DFT results

1. cubic AlAs, uniaxial [111] strain of -1%: DFT (LDA) atomic volume 22.2 A^3/atom [experiment: unstrained AlAs (F-43m): volume = 22.67 Å³/atom (diffraction)]
2. Ta3Al [P63/mmc]: EAM (force field) atomic volume 18.2 A^3/atom
3. WTiN (tungsten titanium nitride) [R3m]: DFT (LDA) atomic volume 11.7 A^3/atom
4. cubic BAs, -1.5% isotropic strain within the (001) plane: SCAN atomic volume 13.3 A^3/atom [experiment: unstrained BAs (F-43m): volume = 13.63 Å³/atom (diffraction)]
5. Ir3Si (iridium silicide) [Pm-3m]: MACE-MPA-0 (machine-learned potential) atomic volume 14.0 A^3/atom
6. NbVC (niobium vanadium carbide) [P3m1]: DFT-PBEsol atomic volume 12.2 A^3/atom
7. zinc-blende GaP [F-43m], +1.6% biaxial strain in the (001) plane: DFT-PBEsol atomic volume 20.4 A^3/atom [experiment: unstrained GaP (F-43m): volume = 20.24 Å³/atom (diffraction)]
8. Be [P63/mmc]: DFT-PBEsol atomic volume 7.8 A^3/atom [experiment: volume = 8.11 Å³/atom (diffraction)]
9. hexagonal MoP, +4.5% isotropic strain within the (10-10) plane: DFT-r2SCAN atomic volume 15.3 A^3/atom [experiment: unstrained MoP (P-6m2): volume = 14.35 Å³/atom (diffraction)]
10. InGaN2 [R3m], +3.6% uniaxial strain along [0001]: DFT (LDA) atomic volume 13.5 A^3/atom
11. Co2P (cobalt phosphide) [Fm-3m]: DFT-PBE atomic volume 11.4 A^3/atom [experiment: Co2P (Pnma): volume = 10.92 Å³/atom (diffraction)]
12. PbBr2 [Fm-3m]: RPBE atomic volume 36.1 A^3/atom [experiment: PbBr2 (Pnma): volume = 30.32 Å³/atom (diffraction)]
13. CdS [P63/mmc]: PET-OMat-S+D3(BJ) (machine-learned potential) atomic volume 20.3 A^3/atom [experiment: CdS (F-43m): volume = 24.81 Å³/atom (diffraction)]
14. wolframite-type TaScO4 [P2/c]: DFT (LDA) atomic volume 11.2 A^3/atom
15. CaPd2Ge2 (calcium palladium germanide) [I4/mmm]: PET-OMAD-S (machine-learned potential) atomic volume 18.4 A^3/atom
16. CaNi2P2 [I4/mmm]: DFT (LDA) atomic volume 13.4 A^3/atom
17. ordered Sc0.5Al0.5N [P-4m2]: PET-MAD-S 1.6+D3(BJ) (machine-learned potential) atomic volume 12.2 A^3/atom
18. half-Heusler PtTiGe [F-43m], P = 3 GPa: DFT-PBEsol atomic volume 17.0 A^3/atom
19. Sc3PbC [Pm-3m]: DFT-PBEsol atomic volume 18.3 A^3/atom
20. zinc-blende AlN: SCAN atomic volume 10.4 A^3/atom [experiment: AlN (P63mc): volume = 10.43 Å³/atom (diffraction)]
21. In2BP3 [I-4m2]: DFT-r2SCAN atomic volume 20.4 A^3/atom
22. tetragonal LaC2 [I4/mmm]: DFT-r2SCAN atomic volume 17.1 A^3/atom [experiment: volume = 16.95 Å³/atom (diffraction)]
23. SrAs [P-62m]: DFT-PBEsol atomic volume 30.0 A^3/atom
24. Fe2ZrSi2 (iron zirconium silicide) [I4/mmm]: DFT (LDA) atomic volume 13.1 A^3/atom